Calculated properties

GaB4As3PSb [No. 1], -2.4% strain along [100], no Poisson relaxation
functional: r2SCAN meta-GGA
nearest-neighbor distance averaged over all atoms: 2.073 angstrom
shortest B–X distance (X in the first shell): 1.971 angstrom
longest B bond length in the first coordination shell: 2.268 angstrom

AuPtRuV [No. 47]
functional: WC
remark: doubtful
electronic DOS in a window of about ±0.2 eV centered on the Fermi energy: 0.986 states/eV per atom
mean magnitude of the group velocity on the Fermi surface: 2.754 10⁵ m/s
spin polarization P close to the Fermi level: 53.61 %
largest single-site spin moment (m_max): 1.061 Bohr magnetons

HfBaSb2O8 [No. 164]
functional: PBEsol+D3(BJ)
elastic stiffness constant C33: 101.3 GPa
elastic stiffness constant C44: 16.27 GPa
Hill-averaged Poisson ratio: 0.349
polycrystalline longitudinal sound velocity: 4.176 km/s
polycrystalline shear wave velocity: 2.009 km/s
Debye temperature from elastic wave velocities: 260.1 K

Nb3KCs2O9 [No. 156]
functional: r2SCAN meta-GGA
remark: doubtful: the cell and its end members may not have kept one structure
energy of mixing ΔE_mix (reference states: KNbO3 and CsNbO3, both in space group R3m): 20.38 meV per atom

LaCuGa [Imm2]
functional: r²SCAN-L
electronic DOS in a window of about ±0.4 eV centered on the Fermi energy: 0.593 states/eV per atom

SnZnPdSc [No. 216]
functional: GGA-PBEsol
elastic stiffness constant C44: 49.97 GPa
free-carrier plasma energy averaged over all directions: 5.396 eV
mean ρ_0 × λ over crystal directions: 11.83 10⁻¹⁶ Ω m²
Hill-averaged Poisson ratio: 0.412

Be5S4Te [No. 119]
functional: GGA-PBEsol
bulk modulus K: 87 GPa

GaYP2 [No. 115]
functional: r2SCAN meta-GGA
electron effective mass: 0.40 m_e

Tl2CaI4 [No. 12], at a pressure of 1 GPa
functional: r2SCAN meta-GGA
theoretical direct gap E_g,dir: 3.494 eV

CuAgBa2Te2F2 [No. 115], at a pressure of 2 GPa
functional: M06-2X
theoretical band-gap energy: 5.12 eV

Ni2W [No. 71], +2% biaxial strain parallel to (001)
functional: GGA-PBEsol
atomic volume: 12.3 Å³/atom

NiPtCoMn [No. 47]
functional: HSE06 hybrid DFT
theoretical band-gap energy: 0.00 eV

Na2RhO2F [P-3m1]
functional: optB88-vdW
E_form: -1.96 eV per atom

Cu3Ti [No. 221]
functional: SevenNet-0 (machine-learned potential)
E_form: -0.05 eV per atom

AgLuSe2 [No. 10]
functional: DFT-LDA
electron effective mass: 0.14 m_e

SrMgIn3 [I-4m2]
functional: HSE06 hybrid DFT
remark: doubtful: it includes the strain energy of another functional's geometry
E_form: -0.38 eV per atom

InMgTlCl6 [No. 149]
functional: r²SCAN+SOC
atomic volume: 29.2 Å³/atom

SnGe8Pb3 [No. 25], at a pressure of 1.5 GPa
functional: GGA-PBEsol
longest Ge bond length in the first coordination shell: 2.682 angstrom
relative volume change: -2.797 %

SnTi3 [No. 221], under biaxial strain of +1.6% in the (001) plane, other dimensions fixed
functional: GGA-PBEsol
theoretical band-gap energy: 0.00 eV

IrCaKH6 [No. 216]
functional: HSE06 hybrid DFT
atomic volume: 11.9 Å³/atom

Al2Sc2Y3N7 [No. 166]
functional: r²SCAN+D3(BJ)-ATM
E_form: -1.76 eV per atom

TiVCN [No. 160], at a pressure of 2.5 GPa
functional: HSE06 hybrid DFT
theoretical band-gap energy: 0.00 eV

Ti2TaCu6 [P6/mmm]
functional: MS2
electronic DOS in a window of about ±0.2 eV centered on the Fermi energy: 0.471 states/eV per atom

Ti2Sc2O7 [No. 12], same cell size and shape as Sc2Si2O7
functional: GGA-PBEsol
theoretical direct gap E_g,dir: 3.720 eV

NiSe2 [P-3m1]
functional: HISS+SOC
theoretical band-gap energy: 0.00 eV

Mo5V2Ta [No. 139]
functional: PET-OMat-S (machine-learned potential)
G_VRH: 75.04 GPa
Young's modulus E in the Hill approximation: 202.8 GPa
elastic stiffness constant C11: 365.4 GPa
elastic stiffness constant C12: 156.0 GPa
elastic stiffness constant C13: 157.6 GPa
elastic stiffness constant C33: 368.8 GPa

Al2GaLa2Ge [No. 187], +0.5% biaxial strain parallel to (0001)
functional: HSE06 hybrid DFT
remark: without LO-TO splitting
top zone-centre optical mode: 346 cm-1

SrClI [No. 129], same cell size and shape as SrBrI
functional: DFT-LDA
theoretical band-gap energy: 3.83 eV

Ni5ZrAs [No. 123]
functional: PBEsol+DMFT
largest long-lived d-shell local moment in the paramagnetic state: 0.060 Bohr magnetons
max. d-shell μ_inst: 1.023 Bohr magnetons
mass enhancement m*/m: 1.279

Pt3S2Se4 [No. 156]
functional: HISS
theoretical direct gap E_g,dir: 1.372 eV

RbKNb2O6 [I4mm]
functional: DFT-LDA
remark: doubtful: it includes the strain energy of another functional's geometry
energy of mixing ΔE_mix (reference states: KNbO3 and RbNbO3, both in space group P4mm): -12.47 meV per atom

Mg2Si (magnesium silicide) [No. 225], uniaxial strain ∥ [001]: -3.6%
functional: SCAN
atomic volume: 20.6 Å³/atom
experimental value: unstrained Mg2Si (Fm-3m): volume 21.22 Å³/atom (diffraction)